DFT results

Formula; Space group; System; experiment; Method; Remark; Result
MnFePtNi₉; P4mm, #99; -; -; PBEsol; -; "a 3.535 Å; length of lattice vector c 10.61 Å; D_calc 10.45 g/cc; average nearest-neighbour interatomic distance 2.471 Å; shortest Mn–neighbor distance in the first coordination shell 2.482 Å; d_max from Mn to its first coordination shell 2.500 Å"
ZrSe₂ (zirconium(IV) selenide); -; 2D sheet, +2.4% uniaxial strain along a shortest lattice vector; -; PBEsol; -; frequency of the lowest Γ-point optical mode (negative values denote imaginary frequencies) 101.6 cm^-1
NbIrCoAl; P4mm; -; -; PBEsol; doubtful; "⟨vF⟩ 4.510 10⁵ m/s; unscreened plasma frequency along c 5.645 eV"
CoCuGa6; P-6m2; -; -; PET-OMat-S (machine-learned potential); -; frequency of the lowest Γ-point optical mode (negative values denote imaginary frequencies) -32.43 cm^-1
GaPO₄ (gallium(III) phosphate); I4̄, #82; -; GaPO4 (P3121): volume = 12.74 Å³/atom (293 K, diffraction); WC; -; V/N 15 Å^3/atom
NaLiBi₂O₆; R3, #146; -; -; PBE; -; V/N 15 Å^3/atom
TlSe-type In₀.₅Ga₀.₅Se; -; -1.5% biaxial strain in the (110) plane; unstrained In0.5Ga0.5Se (I4/mcm): a = 8.051, c = 6.317 Å (X-ray diffraction); r2SCAN; -; "a 8.111 Å; length of lattice vector c 6.236 Å; D_calc 5.547 g/cc; average nearest-neighbour interatomic distance 2.599 Å; shortest Ga–neighbor distance in the first coordination shell 2.424 Å; d_max from Ga to its first coordination shell 2.429 Å"
ordered Ge₀.₈₇₅Si₀.₁₂₅; R3, #146; -; -; PBEsol; -; density of states within about 0.2 eV of the Fermi energy 0.168 states/eV per atom